DFT results

Crystal	Space group	Case	measured	Method	Remark	Atomic volume [A^3/atom]
Ga3AlN4	P3m1, no. 156	-	-	r²SCAN+D3(BJ)	-	11.3
LaB6	Pm-3m, no. 221	-1.5% [001] uniaxial strain	unstrained LaB6 (Pm-3m): volume = 10.26 Å³/atom (diffraction)	DFT (PBEsol)	-	9.9
InAl3O6	R3, no. 146	(0001) plane strained biaxially by -1%	-	DFT (PBEsol)	-	9.3
Na3Li3Bi2	P3m1, no. 156	-	-	RPBE	-	27.9
TiMoN2	Cc	-	-	DFT (PBE)	-	9.9
CaFeOS	Cmc21	-1.5% biaxial strain in the (001) plane	unstrained CaFeOS (P63mc): volume = 17.29 Å³/atom (293 K, diffraction)	CHGNet 0.3.0 (machine-learned potential)	doubtful: it relaxed to a cell whose proportions differ from the given one's by over 8%	17.9
BSbO4	I41/amd, no. 141	-	-	r2SCAN meta-GGA	-	9.0
Hf3ZrO8	Amm2, no. 38	-	-	DFT (PBE)	-	11.3
matlockite-type BaFI	P4/nmm, no. 129	-	volume = 28.74 Å³/atom (diffraction)	DFT (PBEsol)	-	27.9
TiCu	P-6m2, no. 187	under an applied pressure of 4.5 GPa	TiCu (P4/mmm) at ambient pressure: volume = 14.08 Å³/atom (diffraction)	DFT (PBEsol)	-	13.3
NaCl-type ZnTe	-	-	ZnTe (F-43m): volume = 28.22 Å³/atom (diffraction)	DFT-LDA	-	22.3
Cs2LiInCl6	R-3m, no. 166	(0001) plane strained biaxially by +0.8%	unstrained Cs2LiInCl6 (R-3m): volume = 28.02 Å³/atom (diffraction)	DFT (PBEsol)	-	27.7